{"compound": "KLiNaNiO2", "space_group": "I-4m2, No. 119", "method": "AM05", "magnetic moment [μB/atom]": 0.17}
{"compound": "TiIr2", "space_group": "Pnma", "method": "optB88-vdW", "mean atomic volume [Å3/atom]": 14.8}
{"compound": "epsilon-Fe3N", "system": "udud magnetic order", "method": "PBEsol+SOC", "magnetic moment [μB/atom]": 0.00, "experiment": "Fe3N (P6322): saturation moment per atom 1.5 μB (spontaneous magnetisation)"}
{"compound": "Ba2CoLaO6", "space_group": "Fm-3m, No. 225", "system": "(001) biaxial strain, ε = -1%", "method": "GAM", "magnetic moment [μB/atom]": 0.20}
{"compound": "NbS8TaWZr", "space_group": "Cm, No. 8", "method": "optB88-vdW", "density of states within about 0.4 eV of the Fermi energy [states/eV per atom]": 0.525}
{"compound": "Cl2I2K2Mg", "space_group": "I4/mmm, No. 139", "system": "P = 1.5 GPa", "method": "QSGW", "computed electronic band gap [eV]": 7.03}
{"compound": "Cs2I6Pt", "space_group": "Fm-3m, No. 225", "method": "mBJ", "computed Eg^dir [eV]": 1.119, "experiment": "optical gap 1.3 eV (powder, UV-vis-NIR with integrating sphere)"}
{"compound": "6H-CSi", "system": "+5.4% shear deformation between [11-20] and [1-100]", "method": "r2SCAN", "remark": "doubtful: the result may have an error that comes from the set-up or the analysis", "CBM effective mass [mₑ]": 0.41, "experiment": "unstrained CSi (6H, P63mc): electron mass 0.69 m_e"}